{"formula": "carbon", "sg": "R-3m", "case": "+1.2% (0001) biaxial strain", "xc": "rev-vdW-DF2", "energy relative to the unstrained cell [meV/atom]": 8.711, "mean in-plane stress, positive in tension [GPa]": 13.77}
{"formula": "Ga2AlN3", "sg": "P3m1", "case": "+2% biaxial strain in the (0001) plane", "xc": "r²SCAN", "volume [Å³ per atom]": 11}
{"formula": "A15 Mo3Si", "sg": "Pm-3n", "case": "on the lattice of Mo3Ge", "xc": "r²SCAN", "density of states within about 0.2 eV of the Fermi level [states/eV per atom]": 0.485}
{"formula": "bcc sodium", "case": "under biaxial strain of +1% in the (110) plane, other dimensions fixed", "expt.": "unstrained Na (Im-3m): plasma energy 5.7 eV (Drude fit to optical data)", "xc": "GGA-PBEsol", "density of states within about 0.2 eV of the Fermi level [states/eV per atom]": 0.463, "mean Fermi velocity [10⁵ m/s]": 10.65, "Drude plasma energy (mean over directions) [eV]": 5.965, "resistivity times mean free path, ρλ (mean over directions) [10⁻¹⁶ Ω m²]": 14.20, "energy relative to the unstrained cell [meV/atom]": 0.368, "mean in-plane stress, positive in tension [GPa]": 0.164}
{"formula": "w-boron nitride", "sg": "P6_3mc", "expt.": "BN (hexagonal (layered), P63/mmc): smallest direct gap 6.42 eV (film, 300 K, photocurrent excitation spectroscopy)", "xc": "HSE03", "calculated smallest direct gap [eV]": 9.684}
{"formula": "cesium auride", "sg": "Pm-3m", "case": "+1% (001) biaxial strain", "xc": "GGA-PBEsol", "bulk modulus [GPa]": 15}
{"formula": "NaSbN2", "sg": "R-3m", "xc": "r²SCAN", "density [g/cm³]": 5.762, "mean distance to the nearest neighbour [Å]": 2.242, "lattice constant a [Å]": 3.171, "lattice constant c [Å]": 17.16, "mean distance from the Sb site to its 6 nearest neighbours [Å]": 2.149}
{"formula": "ordered InP0.75As0.25", "sg": "P-4m2", "xc": "GGA-PBEsol", "shear modulus (Hill average) [GPa]": 30.91, "Young's modulus (Hill average) [GPa]": 79.85, "elastic constant C11 [GPa]": 112.5, "elastic constant C12 [GPa]": 29.19, "elastic constant C13 [GPa]": 50.41}
{"formula": "Rb2PtC2", "sg": "P-3m1", "xc": "GGA-PBE", "calculated band gap [eV]": 1.1}
{"formula": "titanium orthosilicate", "sg": "I-4m2", "xc": "GGA-PBE", "remark": "doubtful: the cell's symmetry or starting geometry may have kept it from a lower structure", "electron effective mass [electron masses]": 3.68}
{"formula": "sudburyite (palladium antimonide)", "sg": "P6_3/mmc", "case": "+3% (0001) biaxial strain", "expt.": "unstrained PdSb (NiAs type, P63/mmc): a = 4.078, c = 5.591 Å; unstrained PdSb (sudburyite, P63/mmc): density 9.41 g/cm³ (calculated from X-ray cell)", "xc": "GGA-PBEsol", "lattice constant a [Å]": 4.210, "lattice constant c [Å]": 5.417, "density [g/cm³]": 9.114, "mean distance to the nearest neighbour [Å]": 2.745, "shortest distance from Sb to its first shell of neighbours [Å]": 2.782, "longest distance from Sb to its first shell of neighbours [Å]": 2.782}
{"formula": "2H-SnS2", "sg": "P-3m1", "case": "-1% biaxial strain in the (0001) plane", "xc": "SevenNet-l3i5+D3(BJ) (machine-learned potential)", "energy relative to the unstrained cell [meV/atom]": 2.123, "mean in-plane stress, positive in tension [GPa]": -1.541}
{"formula": "body-centered cubic vanadium", "expt.": "volume 13.86 Å³/atom (diffraction)", "xc": "GGA-PBE", "volume [Å³ per atom]": 13}
{"formula": "Sc2BGe2", "sg": "I4/mmm", "xc": "GGA-PBEsol", "calculated band gap [eV]": 0.0}
{"formula": "TiNbRu2", "sg": "P4/mmm", "xc": "GGA-PBEsol", "calculated band gap [eV]": 0.0}
{"formula": "CoRhAl3", "sg": "P3m1", "xc": "GGA-PBEsol", "density of states within about 0.2 eV of the Fermi level [states/eV per atom]": 0.691, "shear modulus (Hill average) [GPa]": 71.99, "Young's modulus (Hill average) [GPa]": 186.7, "elastic constant C11 [GPa]": 242.9, "elastic constant C12 [GPa]": 109.8, "elastic constant C13 [GPa]": 91.86}
{"formula": "CdHgZnTe3", "sg": "P3m1", "xc": "GGA-PBEsol", "volume [Å³ per atom]": 32}
{"formula": "AlB2-type niobium diboride", "xc": "r²SCAN", "density of states within about 0.2 eV of the Fermi level [states/eV per atom]": 0.323, "mean Fermi velocity [10⁵ m/s]": 8.588, "Drude plasma energy (mean over directions) [eV]": 8.633, "Drude plasma energy (in the basal plane) [eV]": 8.504, "Drude plasma energy (along c) [eV]": 8.887, "resistivity times mean free path, ρλ (mean over directions) [10⁻¹⁶ Ω m²]": 6.025}
{"formula": "B2 CaPd", "xc": "GGA-PBEsol", "phonon-limited resistivity at 300 K [μΩ cm]": 7}
{"formula": "zinc-blende aluminum antimonide", "expt.": "volume 28.86 Å³/atom (diffraction)", "xc": "rev-vdW-DF2", "volume [Å³ per atom]": 30}
{"formula": "Hf2VN3", "sg": "P-3m1", "xc": "GGA-PBE", "remark": "doubtful", "density of states within about 0.2 eV of the Fermi level [states/eV per atom]": 0.485}
{"formula": "CuSn3", "sg": "P4/mmm", "xc": "GGA-PBEsol", "density [g/cm³]": 7.857, "mean distance to the nearest neighbour [Å]": 2.942, "lattice constant a [Å]": 3.220, "lattice constant c [Å]": 8.552, "mean distance from the Sn site to its 12 nearest neighbours [Å]": 3.230}
{"formula": "Ga2SbP3", "sg": "I-4m2", "xc": "GGA-PBEsol", "calculated band gap [eV]": 0.0}
{"formula": "AgCd", "sg": "Pm-3m", "expt.": "a = 3.33 Å (β', CsCl type, 298 K)", "xc": "r²SCAN", "lattice constant a [Å]": 3.344, "density [g/cm³]": 9.782, "mean distance to the nearest neighbour [Å]": 2.896, "shortest distance from Ag to its first shell of neighbours [Å]": 2.896, "longest distance from Ag to its first shell of neighbours [Å]": 2.896}